DFT results

With hybrid DFT (HSE06), we obtain for 3R-CuScO2 a calculated minimum direct band gap of 3.652 eV. Experimentally, it has an optical gap of 3.88 eV (3-layer polytype, powder, UV-vis absorption spectra).
Calculations on HfZrO4 (#115) (+2.4% biaxial strain in the (001) plane, other dimensions held) with DFT (PBE) yield a mean NN distance of 2.097 angstrom, a shortest Zr nearest-neighbour distance of 2.099 angstrom and a d_max from Zr to its first coordination shell of 2.099 angstrom.
Calculations on Pb11Bi (#25) (+0.8% uniaxial strain along [001]) with DFT (PBEsol) (remark: doubtful) yield a mean density of states in a window of roughly ±0.4 eV centred on EF of 0.466 states/eV per atom.
Calculations on Ca2WN2 (#12) (-1.5% biaxial strain in the (100) plane) with DFT (PBE) yield a mean density of states in a window of roughly ±0.2 eV centred on EF of 0.400 states/eV per atom, a total energy per atom referenced to zero strain of 4.405 meV atom⁻¹ and an average in-plane stress (σxx + σyy)/2 (tensile > 0) of -2.778 GPa.